hybrid DFT (HSE06) predicts that monoclinic Ge2 S1 Te1 (Cm) has a calculated band gap of 1.00 eV.
r2SCAN+rVV10 predicts that SrAs (P63/mmc) has a formation energy of -1.28 eV/atom.
rev-vdW-DF2 gives monoclinic Re1 S6 Ta2 (Cm) a density of 7.39 g/cm³, an energy above competing phases of -66 meV/atom and a states at Fermi level of 0.38 per eV per atom.
DFT (r2SCAN) predicts that NaNO2 (Imm2) has a calculated band gap of 2.85 eV. Experiment gives it an optical gap of 3.22 eV (77 K, optical absorption onset).
hybrid DFT (HSE06) gives cubic Ca3 F8 Pb1 (Pm-3m) a static dielectric constant of 11.1.
r2SCAN+rVV10 gives cubic Ba1 Mg2 (Fd-3m) a volume of 33.8 Å³/atom. Experiment gives Ba1 Mg2 (P63/mmc) a volume of 34.04 Å³/atom (293 K, diffraction).
DFT (PBEsol) predicts that trigonal Al2 Ba1 H2 (P-3m1) has a resistivity at 300 K of a square wire 8 nm wide of 129.3 μΩ cm.
a learned potential, harmonic, on a structure that the potential relaxed and DFT didn't gives orthorhombic cesium lead fluoride (CsPbF<sub>3</sub>) (Pnma) a lowest optical phonon at Γ (negative if imaginary) by a learned potential of -79 cm⁻¹, a highest phonon at Γ without the LO shift by a learned potential of 418 cm⁻¹, a lowest phonon among the waves that double the cell (negative if imaginary) by a learned potential of -66 cm⁻¹, a most imaginary phonon (negative, or 0 if there is none) by a learned potential of -79 cm⁻¹ and a top of the phonon spectrum by a learned potential of 418 cm⁻¹.
DFT (r2SCAN) predicts that tetragonal Ag1 Au2 Y2 (I4/mmm) has a volume of 22.3 Å³/atom.
r2SCAN with independent particles and HSE06's gap, at 589 nm gives tetragonal niobium oxyphosphate (NbO(PO<sub>4</sub>)) (P4/n) a birefringence at 589 nm, if that lies below the direct gap of 0.099 and a refractive index at 589 nm, if that lies below the direct gap of 1.97.
anisotropic Eliashberg theory in PBEsol predicts that tetragonal dihafnium silicide (Hf<sub>2</sub>Si) (I4/mcm) has a superconducting temperature by anisotropic Eliashberg theory of 0.0 K.
r2SCAN, of the electrons alone, at long wavelengths predicts that monoclinic Br2 Se1 Sn2 (P2<sub>1</sub>/m) has a birefringence of 0.272 and a refractive index of 2.829.
r2SCAN+rVV10 gives Ga2Si3O7 (Cmc21) a formation energy of -2.44 eV/atom.
DFT (r2SCAN) gives triclinic Er5 O24 Sc11 (P-1) (no spin) a volume of 12.6 Å³/atom.
hybrid DFT (HSE06) predicts that trigonal Cl4 Hg1 Lu2 O2 (P-3m1) has a calculated least direct gap of 3.91 eV.
DFT (r2SCAN) gives Zr6RhPb2 (P-62m) a density of 8.74 g/cm³, an energy above competing phases of -12 meV/atom, a cohesive energy of 5.46 eV/atom and a states at Fermi level of 0.96 per eV per atom.
DD-r2SCANH with spin-orbit coupling gives SrCa3Br4F4 (P4mm) an excess of the least direct gap over the band gap by DD-r2SCANH of 0.00 eV.
DFT (PBEsol) predicts that rhombohedral Pd1 Po1 Sb1 (R3) has a density of 9.90 g/cm³ and a states at Fermi level of 0.44 per eV per atom.
DFT (r2SCAN) gives tetragonal Ge1 Si1 W1 (P4/nmm) a phonon-limited resistivity at 300 K of 11.7 μΩ cm.
DFT (r2SCAN) gives Li8MgNp2O12 (P-1) a volume of 10.0 Å³/atom.
DFT (r2SCAN) gives SrSiP2 (I-42d) a volume of 23.0 Å³/atom.
r2SCAN+U gives cadmium cobaltite spinel a calculated least direct gap of 2.57 eV.
r2SCAN+rVV10 predicts that trigonal Sb2 Se6 Sn1 Tl2 (P-3) has a density of 6.31 g/cm³, an energy above competing phases of 20 meV/atom and a cohesive energy of 3.11 eV/atom.
DFT (r2SCAN) predicts that orthorhombic Ge3 Ru2 Y3 (Cmcm) has a density of 7.10 g/cm³, an energy above competing phases of 5 meV/atom, a cohesive energy of 5.42 eV/atom and a states at Fermi level of 0.38 per eV per atom.
DFT (r2SCAN) predicts that monoclinic Br3 H4 In2 N1 (P2) has a net magnetic moment of 0.00 μB/atom.
DFT (r2SCAN) gives tetragonal Ge2 Ru2 Yb1 (I4/mmm) a formation energy of -0.61 eV/atom.
DFT (r2SCAN) predicts that trigonal Li1 S2 Y1 (P-3m1) has an electronic permittivity by r2SCAN of 5.30.
PBEsol with the coupling to phonons predicts that Nb2CP (P63/mmc) has a Sommerfeld coefficient γ of 4.32 mJ/(mol K²).
DFT (r2SCAN) gives cubic Hg1 O1 Sc3 (Pm-3m) a resistivity at 300 K of a square wire 8 nm wide in r2SCAN of 39.6 μΩ cm.
DFT (r2SCAN) predicts that trigonal Ba1 Be2 O8 P2 (P-3) has a density of 3.48 g/cm³, an energy above competing phases of -59 meV/atom and a cohesive energy of 5.94 eV/atom. As measured, Ba1 Be2 O8 P2 (minjiangite, P6/mmm) has a density of 3.49 g/cm³ (single crystal, calculated from X-ray cell).
DFT (PBEsol) gives cubic Hg2 Mg1 Y1 (Fm-3m) a phonon-limited resistivity at 300 K along the best direction of 10.54 μΩ cm, a ratio of the highest to the lowest resistivity by direction of 1.00, a phonon-limited resistivity at 77 K by Ziman's formula of 2.19 μΩ cm, a rise of the phonon-limited resistivity with temperature at 300 K of 0.35 % per K, a Drude lifetime of the electrons at 300 K of 14.0 fs and a plasma energy in PBEsol of 5.76 eV.
an independent-particle absorption spectrum (r2SCAN, shifted to HSE06's gap) predicts that tetragonal F4 N1 Sn1 Ta1 (P4) has a birefringence at 589 nm of 0.441, a refractive index at 589 nm of 1.96 and a calculated height of the onset of absorption above the band gap of 0.65 eV.